Computed values

rVV10 run on C6H15Cl3CuN2O (Pna21), at 0.5 GPa finished: a = 15.84 Å, unit cell dimension b = 7.461 Å, lattice parameter c = 8.900 Å, ρ = 1.902 g/cm^3, average nearest-neighbor distance = 1.242 Å, minimum first-shell distance around O = 0.996 Å; vs observed: C6H15Cl3CuN2O (Pna21): a = 15.847, b = 7.682, c = 8.976 Å (93 K, diffraction, on the paper's own axes)
RS-DDH run on C₃₁H₁₉N₃ (Cc, #9), at 1.5 GPa finished: calculated min. direct gap = 3.901 eV
r2SCAN meta-GGA run on ZrSc₄S (C2/c, #15) finished: a = 15.23 Å, unit cell dimension b = 5.927 Å, lattice parameter c = 6.370 Å, ρ = 3.633 g/cm^3, average nearest-neighbor distance = 2.622 Å, angle β between the conventional lattice vectors a and c = 105.5 °
TASK run on ordered AlAs₀.₈Sb₀.₂ (Imm2, #44), +1.2% biaxial strain in the (001) plane finished: calculated min. direct gap = 1.840 eV
r2SCAN meta-GGA run on AgCu8 (P-31m), +1% uniaxial strain along [1-100] finished: ⟨ε⊥⟩ = -0.306 %
M06-SX run on Te2Se (R3m), at 1.5 GPa finished: calculated min. direct gap = 1.066 eV
r2SCAN meta-GGA run on V4FeZn (P4/mmm) (remark: doubtful) finished: density of electronic states g(E) within roughly 0.2 eV on either side of the Fermi level = 0.736 states/eV per atom, degree of spin polarisation around EF = -24.34 %, maximum local spin moment = 2.063 μB
EAM (force field) run on Cu₃Pt₂Co₂ (C2/m, #12) finished: bulk modulus B0 = 169 GPa
PET-MAD-S 1.6 (machine-learned potential) run on InAlGa₆SrBa (Imm2, #44), +2% biaxial strain in the (010) plane finished: E_strain = 5.502 meV per atom, avg. in-plane stress (+ = tension) = 1.872 GPa
DFT (PBEsol) run on HfLi₂F₆ (P3̄1m, #162) finished: atomic volume = 11.0 Å³/atom; vs observed: volume = 11.06 Å³/atom (293 K, diffraction)
RPA@r2SCAN run on MgPbSrH₆ (P3m1, #156) finished: formation energy = -0.11 eV atom⁻¹
HSE06 hybrid DFT run on Na₂GeI₄ (I4/mmm, #139) finished: calculated band gap = 1.08 eV
r2SCAN+rVV10 run on Sn5Si8C (R3m) finished: density of electronic states g(E) within roughly 0.4 eV on either side of the Fermi level = 0.146 states/eV per atom
LDA+SOC run on BaCuZn3 (Pm-3m), on the lattice of BaPtZn3 finished: calculated band gap = 0.00 eV
DFT (PBEsol) run on Cu₃NiCa₄ (Pmm2, #25) finished: calculated band gap = 0.00 eV
DFT (PBEsol) run on epsilon-Fe₃C, -2.25% biaxial strain in the (0001) plane, other dimensions held finished: calculated band gap = 0.00 eV; vs observed: unstrained Fe3C (Pnma): band gap = 0 eV (a metal, no gap)
rev-vdW-DF2 run on SbSeCl (P63mc) finished: formation energy = -0.60 eV atom⁻¹
HSE06 hybrid DFT run on CS₂ (P4₂/mnm, #136), at 2 GPa finished: calculated band gap = 3.10 eV
DFT-LDA run on cubic perovskite SnCsCl₃ (remark: without LO-TO splitting) finished: highest Γ-point phonon frequency = 137 cm-1
PBEsol+DMFT run on LaMnO3 (Imma) finished: calculated band gap = 0.00 eV; vs observed: LaMnO3 (Pnma): optical gap = 1.5 eV (roughly, the onset of absorption, between 10 and 300 K, by reflectance and Kramers–Kronig analysis, on a twinned crystal)
DFT-LDA run on ordered In₀.₅Al₀.₅Se (I4̄2d, #122) finished: reciprocal of the direction-averaged inverse hole effective mass = 0.415 m_0
r2SCAN+rVV10 run on V2MoTe6 (C2/m) finished: atomic volume = 25.3 Å³/atom
SevenNet-0+D3(BJ) (machine-learned potential) run on C₁₀H₆Br₆N₂O₂ (P1̄, #2) (remark: doubtful: it relaxed to a cell whose proportions differ from the given one's by over 8%) finished: formation energy = -0.23 eV atom⁻¹
SevenNet-l3i5 (machine-learned potential) run on Hg₂Cu₄SiGeS₈ (Amm2, #38) (remark: without LO-TO splitting) finished: highest Γ-point phonon frequency = 477 cm-1